| compound | symmetry | system | experimental value | method | remark | calculated E_g (direct) [eV] |
|---|---|---|---|---|---|---|
| CsBa2SnS4Cl | No. 14 | - | - | RPBE | - | 2.55 |
| BaY2CuO5 | No. 62 | - | - | RPBE | - | 0.90 |
| Li2In2GeSe6 | No. 9 | on the r2SCAN+rVV10 structure | optical gap 2.3 eV (at an unstated temperature) | LC-ωPBE | - | 6.75 |
| RbY(TeO3)2 | Pnma | - | - | PBEsol | - | 2.96 |
| layered LiVO2 | R-3m | - | - | HSE06+D3 | - | 2.98 |
| Ag2WO4 | No. 34 | - | optical gap 3.22 eV (at an unstated temperature, on a commercial sample) | BLYP | - | 1.85 |
| Tl3AsSe3 | No. 160 | - | band gap 1.3 eV | r2SCAN+D3 | - | 0.83 |
| Li2In2SiSe6 | No. 9 | on the r2SCAN+rVV10 structure | band gap 2.54 eV (powder) | HSE06 | - | 2.46 |
| RbBiGeS4 | No. 14 | on the r2SCAN+rVV10 structure | - | HISS | - | 3.04 |
| HgCl2 | Pnma | - | band gap 4.4 eV | optB88-vdW | - | 2.59 |
| orthorhombic Sb2Se3 | No. 62 | - | smallest direct gap 1.17 eV (orthorhombic, 298 K) | PBE | - | 0.80 |
| Cs2Ag2TiS4 | No. 132 | - | - | r2SCANh | - | 2.81 |
| CaMgSi2O6 diopside | - | - | - | BLYP | - | 4.97 |
| rutile-type CoF2 | - | - | - | B3LYP | - | 4.79 |
| ZrSnS3 | Pnma | - | band gap 1.21 eV (powder, optical measurement) | B3LYP | it relaxed far from the starting structure | 2.45 |
| tetragonal BiOCl | No. 129 | - | smallest direct gap 3.5 eV (298 K, optical absorption) | HSEsol | - | 4.07 |